DFT results

We ran DFT-LDA on Ti2Fe4SnC (P4/mmm) (at 2.5 GPa) (remark: without LO-TO splitting) and found that its top zone-centre optical mode is 376 cm⁻¹.
We ran PET-MAD-S 1.6 (machine-learned potential) on SnSi5Ge6 (C2) (+1% biaxial strain in the (010) plane) (remark: without LO-TO splitting) and found that its top zone-centre optical mode is 396 cm⁻¹.
When LiCdPO$_{4}$ (I$\bar{4}$, #82) is calculated with DFT (PBE) (remark: without LO-TO splitting), the top zone-centre optical mode is 966 cm⁻¹.
When Ba$_{2}$SrTi$_{3}$O$_{9}$ (Pmm2, #25) is calculated with DFT (r2SCAN) (remark: without LO-TO splitting), the top zone-centre optical mode is 750 cm⁻¹.
When HfO2 (P42/nmc) (+1% uniaxial strain along [001]) is calculated with PET-OMAD-S (machine-learned potential) (remark: without LO-TO splitting), the top zone-centre optical mode is 656 cm⁻¹. Experimentally, unstrained HfO2 (P21/c) has a highest zone-centre phonon of 773 cm⁻¹ (Raman scattering).
When GaBNAs (P$\bar{6}$m2, #187) is calculated with PBE+D3(BJ) (remark: without LO-TO splitting), the top zone-centre optical mode is 916 cm⁻¹.
When B$_{4}$SbAs$_{2}$P (P$\bar{4}$2m, #111) is calculated with PET-OMat-S (machine-learned potential) (remark: without LO-TO splitting), the top zone-centre optical mode is 753 cm⁻¹.
When Cd$_{2}$HgTe$_{3}$ (I$\bar{4}$m2, #119) is calculated with WC (remark: without LO-TO splitting), the top zone-centre optical mode is 161 cm⁻¹.